V4BeCa7O12 (space group #156) by HSE (remark: the magnetic order is undecided) → magnetic moment 0.00 μB per atom
AlMn2B (space group #194), elements: metals by r²SCAN → E_form of the lowest-energy stoichiometric antisite pair 1.56 eV
2H-MoTe2 by DD-r2SCANH with spin-orbit coupling → Eg^dir − Eg (DD-r2SCANH) 0.22 eV
MoB4 (10-17) (space group #166) by LDA → electron work function 5.14 eV
Cs3BSe3 (space group #167) by HSE → theoretical minimum vertical gap between the valence and conduction bands 2.92 eV, theoretical band gap with SOC 2.89 eV
GeO2 (space group #148) by r²SCAN → volume per atom 16.6 Å^3/atom; vs lab value: GeO2 (P42/mnm): volume = 9.26 Å³/atom (diffraction)
Ga3ZnGe2As3Te (space group #164) by r2SCAN+rVV10 → volume per atom 23.5 Å^3/atom
Sr2ScAlO5 (space group Ima2), (010) surface by r²SCAN → γ_surf 1.42 J/m^2
Sn2TeSe (space group R3m) by HSE → theoretical minimum vertical gap between the valence and conduction bands 0.24 eV
Ga3O4F (space group #58) by r²SCAN → bulk modulus K 122 GPa
Cu3Cs2O2Br (0001) (space group #164) by r2SCAN+rVV10 → γ_surf 0.36 J/m^2
CaCs2Cl4 (space group #55) by a hybrid's calculation of manganese's light (HSE06 ΔSCF on r2SCAN+U's structure, scaled to measurement) → Mn²⁺ emission energy 2.01 eV
ErPdSb (space group F-43m) by r²SCAN → bulk modulus K 101 GPa
BeAl2O4 (space group R-3) by DD-RSH-CAM → theoretical minimum direct energy gap less the fundamental gap with the dielectric-dependent range-separated hybrid DD-RSH-CAM 0.06 eV
NbRuO4 (space group #60) by r²SCAN → magnetic moment 0.00 μB per atom
ThNiN2 (space group #123), neutral N vacancy defect, N-rich chemical potentials by r²SCAN → ΔEf 0.73 eV
NbCuO4 (space group #109) by r²SCAN → bulk modulus K 199 GPa
TiRh3Al2 (space group Cmme), (001) surface, sites: 2 by RPA, on RPBE's structures → RPA adsorption energy of CO -0.91 eV
Ga2RhCo (space group #225), nonmagnetic calculation by r²SCAN → volume per atom 12.6 Å^3/atom
Hf2Tl3BBi2 (space group #164) by a learned potential, on slabs that it relaxed and DFT didn't → ⟨γ⟩_Wulff (MLIP-relaxed slabs, not DFT-relaxed) 0.60 J/m^2, relative area of the predominant {hkl} family on the equilibrium crystal shape (ECS), from MLIP-optimized slabs without DFT reoptimization 55 %, equilibrium crystal shape (ECS) flatness (slabs relaxed by ML potential, not DFT) 2.81, elongation of the Wulff polyhedron based on surface slabs relaxed by a machine-learned force field instead of DFT 1, sphericity Ψ of the Wulff construction from slabs optimized with a machine-learned interatomic potential and not with DFT 0.78
Ga4In10Se21 (space group #159) by r2SCAN+rVV10 → energy barrier for interlayer sliding 0.87 meV/Å^2
GeSeS (space group #14) by DD-r2SCANH with spin-orbit coupling → theoretical band gap Eg 3.10 eV
ZrBe2N2 (space group #194) by r²SCAN → ΔEf -1.25 eV atom⁻¹
anti-Ruddlesden-Popper Ca4Sb2O by r2SCAN+rVV10 → magnetic moment 0.00 μB per atom
HfNb3S2 (space group Pmma) by r2SCAN+rVV10 → mass density 8.13 g cm⁻³, atomisation energy per atom 6.47 eV atom⁻¹, total DOS at the Fermi energy 0.454 per eV per atom
Ni4CuPbCa9LiSi8O32 (space group #1) by r²SCAN → modulus of elasticity in shear 44 GPa, Young modulus 114 GPa
Al2Ca2SiO7 (space group #4) by an estimate of Ce³⁺'s light (r2SCAN+U ΔSCF and a learned potential's force constants) → estimated Ce³⁺ Stokes shift 0.31 eV, estimated FWHM of each of the two Ce³⁺ emission bands at 300 K 232 meV
Cu2NiBa3 (space group #63) by r²SCAN → magnetic moment 0.00 μB per atom
Rh2Y (10-10) (space group #194) by r²SCAN → γ_surf 1.83 J/m^2
Ni2SnRe2TeO14 (space group P3) by r2SCAN+U+rVV10 → modulus of elasticity in shear 35 GPa, Young modulus 89 GPa
In7Li3P8 (213) (space group #119) by r2SCAN+rVV10 → γ_surf 0.81 J/m^2
GaCo8Ca3SrKGe7 (space group #107) by r2SCAN+rVV10 → ΔEf -0.31 eV atom⁻¹